DFT results

revPBE predicts that a sheet of BiInSeTe2 has an electron effective mass m* of 0.28 m0. Experiment gives WO3 (P21/c) an electron mass of 0.9 m_e (298 K, approximate value). PBE predicts that WO3 in Cmcm has an electron effective mass m* of 0.37 m0. LDA predicts that cubic GeBr$_4$ in No. 215 (+3% biaxial strain in the (001) plane) has an electron effective mass m* of 0.38 m0. PBEsol predicts that PbCd2S3 in Imm2 has an electron effective mass m* of 0.62 m0. PBEsol gives rhombohedral InGaO$_3$ in No. 161 (-1% biaxial strain in the (10-10) plane) an electron effective mass m* of 0.18 m0. r²SCAN gives monoclinic MgCd$_2$Se$_3$ in No. 4 an electron effective mass m* of 0.15 m0. LDA gives a sheet of In2S3 an electron effective mass m* of 0.25 m0. As measured, AgCl (Fm-3m) has an electron mass of 0.43 m_e. PBEsol+D3(BJ) predicts that NaCl-type AgCl has an electron effective mass m* of 0.25 m0. WC predicts that orthorhombic ZrGeO$_4$ in No. 31 has an electron effective mass m* of 0.39 m0. PBEsol predicts that monoclinic ordered Cd$_{0.75}$Zn$_{0.25}$S$_{0.75}$Se$_{0.25}$ in No. 6 (+1.5% uniaxial strain along [010]) has an electron effective mass m* of 0.11 m0. PBEsol gives YSc2AlN4 in C2 (remark: doubtful: the gap is so narrow that the bands may be inverted) an electron effective mass m* of 0.26 m0. PBE gives tetragonal KInF$_4$ in No. 119 an electron effective mass m* of 0.74 m0. PBEsol predicts that hexagonal KSrCO$_3$F in No. 187 (+2% biaxial strain in the (0001) plane) has an electron effective mass m* of 0.59 m0. As measured, unstrained ZnTe (F-43m) has an electron mass of 0.13 m_e. PBEsol predicts that ZnTe in P63mc (+1.5% uniaxial strain along [11-20], other dimensions held) has an electron effective mass m* of 0.08 m0. PBEsol predicts that a nanosheet of ordered W$_{0.5}$Mo$_{0.5}$Se$_2$ (on the lattice of WMoS4) has an electron effective mass m* of 0.61 m0. PBEsol gives La2ScAlO6 in I4/m an electron effective mass m* of 0.67 m0. LDA predicts that Hf3ZrO8 in P-4m2 has an electron effective mass m* of 0.83 m0. PBEsol gives orthorhombic Zn$_2$Cd$_4$SeTe$_5$ in No. 25 (+2.4% biaxial strain in the (010) plane, other dimensions held) an electron effective mass m* of 0.05 m0. Experimentally, SiC (α, wurtzite, P63mc) has an electron mass of 0.6 m_e. PBE+D3(BJ) gives 21R-SiC an electron effective mass m* of 0.52 m0. PBE gives monoclinic ordered Sn$_{0.25}$Si$_{0.75}$O$_2$ in No. 5 (+2% biaxial strain in the (001) plane, other dimensions held) an electron effective mass m* of 0.83 m0. PBEsol predicts that hexagonal Bi$_2$ScAlO$_6$ in No. 187 has an electron effective mass m* of 0.29 m0. r²SCAN predicts that AlB3N4 in Amm2 has an electron effective mass m* of 0.94 m0. rVV10 predicts that tetragonal In$_2$GaP$_3$ in No. 119 has an electron effective mass m* of 0.06 m0. r²SCAN predicts that LiBS2 in P3m1 (-1% uniaxial strain along [0001]) (remark: doubtful: the k-points may have missed a band edge, or a crossing of bands) has an electron effective mass m* of 0.40 m0. PBE predicts that monoclinic ordered Hf$_{0.5}$Zr$_{0.25}$Ti$_{0.25}$O$_2$ in No. 3 (+0.8% uniaxial strain along [001]) has an electron effective mass m* of 0.98 m0. PBEsol gives hexagonal InScS$_3$ in No. 194 an electron effective mass m* of 1.06 m0. LDA gives LuZn3PAs2 in P-6m2 an electron effective mass m* of 0.09 m0. LDA gives trigonal Sr$_2$H$_3$I in No. 164 (+1% uniaxial strain along [1-100]) (remark: doubtful) an electron effective mass m* of 0.70 m0. PBE+D3(BJ) predicts that alpha-Li$_3$AlH$_6$ has an electron effective mass m* of 0.66 m0. r²SCAN predicts that K3TaNb2O9 in Amm2 (+4.5% biaxial strain in the (100) plane, other dimensions held) has an electron effective mass m* of 0.70 m0. rSCAN gives CuAlSiO4 in I212121 (at 3 GPa) an electron effective mass m* of 0.46 m0. PBEsol gives cubic MgPb$_2$TeO$_6$ in No. 225 an electron effective mass m* of 0.47 m0.